Compound	Symmetry	Case	Functional	Remark	Result	experiment
Ag₂Au	I4/mmm	-	SCAN	-	cell volume per atom 17 Å3/atom	-
In₃Ga₃N₄Sb₂	P3m1	-	PBEsol	without LO-TO splitting	top zone-centre optical mode 653 1/cm	-
BeZn₄Se₂Te₃	Cm	-	PBE0	-	calculated bandgap energy 2.7 eV	-
BeCd2Te3	Cc	-	PBEsol	-	cell volume per atom 29 Å3/atom	-
ordered Ba₀.₅Ca₀.₅O	P4/mmm	-	HSE06	-	lowest ω_opt(Γ) (< 0 if imaginary) -193.0 1/cm	-
hexagonal molybdenum phosphide	-	+1.5% biaxial strain in the (11-20) plane	HSE03	-	calculated bandgap energy 0.0 eV	unstrained MoP (P-6m2): band gap = 0 eV (a metal, no gap)
Ca₂TeCl₂	P3̄m1	-	HSEsol	-	calculated bandgap energy 3.5 eV	-
V₂Co₃Ni	Cmmm	at 5 GPa	r²SCAN	without LO-TO splitting	top zone-centre optical mode 323 1/cm	-
HfMo5	P4/mmm	-	PBEsol	-	cell volume per atom 16 Å3/atom	-
TiPdSi	P6̄m2	-	r²SCAN+rVV10	-	electronic density of states near the Fermi level (within about 0.4 eV) 0.531 states/eV per atom; polarization-averaged intraband plasma energy 3.863 eV; ω_p (basal plane) 2.773 eV; c-axis unscreened plasma energy 5.421 eV; direction-averaged resistivity scaling figure of merit (ρ_0λ) 15.93 10⁻¹⁶ Ω m²; resistivity–mean free path product in the basal plane 28.51 10⁻¹⁶ Ω m²	-
CdZn₃S₂Se₂	P3m1	-	Stillinger-Weber (force field)	-	bulk elastic modulus 73 GPa	-
BaNiGa	P6̄m2	-	PBEsol	-	cell volume per atom 24 Å3/atom	-